HfWO5 (space group Amm2) / SCAN (remark: doubtful: it includes the strain energy of another functional's geometry) / E_f -2.8 eV per atom
K2CdSnS4 (space group C2), +1.6% uniaxial strain along [010] / r2SCAN+D3(BJ)-ATM / low-frequency dielectric constant 8
Au8SnSi (space group P-42m) / PET-OMat-S (machine-learned potential) (remark: doubtful: the cell and its end members may not have kept one structure) / alloy formation enthalpy from the I-42m parent compounds Au4Si and Au4Sn 9.152 meV/atom
CsNa4CuO2Se (space group P4/mmm) / MACE-MPA-0 (machine-learned potential) / lowest optical phonon frequency at Γ (imaginary shown as negative) 34.29 cm⁻¹
KTl2InBr4 (space group P2/m) / LDA / calculated band-gap energy 1.8 eV
Lu3RhNi2 (space group P4/mmm) / r²SCAN / mean density of states in a window of roughly ±0.4 eV centred on EF 0.565 states/eV per atom
Na2TlInF6 (space group R3) / r2SCAN+D4 / calculated direct band gap 4.686 eV
BaRh2Cd (space group R-3m) / PET-OMat-S (machine-learned potential) (remark: without LO-TO splitting) / highest Γ-point phonon frequency 201 cm⁻¹
SrO (space group P63/mmc), started as P63/mmc / GGA-PBEsol (remark: without LO-TO splitting) / highest Γ-point phonon frequency 317 cm⁻¹ [experimental value: SrO (Fm-3m): highest zone-centre phonon = 227 cm⁻¹ (infrared dielectric response)]
ordered Sc0.5Al0.5N (space group P-3m1) / PET-OMAD-S (machine-learned potential) / volume 10 A^3/atom
SiC (space group Imm2) / PET-OMat-S (machine-learned potential) / volume 11 A^3/atom [experimental value: SiC (R3m): volume = 10.33 Å³/atom (diffraction)]
AuCd5 (space group P-62m) / GGA-PBEsol / bulk modulus K 81 GPa
TlGaSSe (space group C2/m), +1.5% uniaxial strain along [100] / HSE / calculated direct band gap 1.424 eV
MgB2C2 (space group I4/mcm) / PBEsol+D3(BJ) / calculated band-gap energy 0.9 eV
ordered LiIn0.5Ga0.5Se2 (space group I-4), at 4.5 GPa / r2SCAN+D4 / relative permittivity εr (electronic contribution, averaged over directions) 5.495 / n_avg (long-wavelength limit, mean over directions) 2.344 / birefringence (ne − no) 0.058
Cu2In (space group I4/mmm) / PBEsol+D3 (remark: doubtful: it includes the strain energy of another functional's geometry) / relative energy vs. the Fd-3m polymorph 52.22 meV/atom
Li2BaI4 (space group C2/m) / PET-OMat-S (machine-learned potential) / E_f -1.6 eV per atom
HfTaNbIr (space group F-43m) / HSE / mean density of states in a window of roughly ±0.2 eV centred on EF 0.738 states/eV per atom / avg. Fermi velocity vF 3.950 10⁵ m/s
BaPb2O3 (space group Imma), on the lattice of BaSn2O3 / LAK / calculated band-gap energy 1.7 eV
Pb4ZnS5 (space group I-4m2) / HSE / calculated band-gap energy 1.0 eV
GaAl3PSb3 (space group Pm) / r²SCAN / volume 27 A^3/atom
BaZn2Sn3 (space group P6/mmm) / WC (remark: doubtful) / mean density of states in a window of roughly ±0.2 eV centred on EF 0.372 states/eV per atom
Ta2HfSi6 (space group C222) / PET-OMat-S (machine-learned potential) / volume 15 A^3/atom
ZrTiAu (space group I4mm) / GGA-PBEsol / volume 18 A^3/atom
Pd9AlIn2 (space group Immm) / HSEsol / calculated band-gap energy 0.0 eV
TiAgCu4 (space group F-43m) / HSE / volume 13 A^3/atom
fluorite-type HgF2 / r2SCAN+D3(BJ) / E_f -1.6 eV per atom [experimental value: formation enthalpy = -421 kJ/mol (cubic)]
Ba2Mg2P2O (space group I4/mmm) / r²SCAN / calculated band-gap energy 0.7 eV
ordered SrTe0.25Se0.75 (space group R-3m) / r²SCAN / density ρ 4.569 g/cc / mean NN distance 3.174 angstrom / unit cell dimension a 4.508 angstrom / cell length c 44.29 angstrom / mean bond length between the Te site and its 6 nearest neighbours 3.294 angstrom
ZrNb2ReS8 (space group P3m1) / r2SCAN+D3(BJ) (remark: doubtful: two programs disagree under rVV10) / net spin moment 0.1 μ_B/atom
ordered Sr2MgSb0.5As1.5 (space group Cm) / HSE (remark: doubtful: it includes the strain energy of another functional's geometry) / alloy formation enthalpy from the Cmc21 parent compounds Sr2MgSb2 and Sr2MgAs2 4.025 meV/atom
Zr2V3Mn (space group R-3m) / PET-OMat-S (machine-learned potential) / bulk modulus K 140 GPa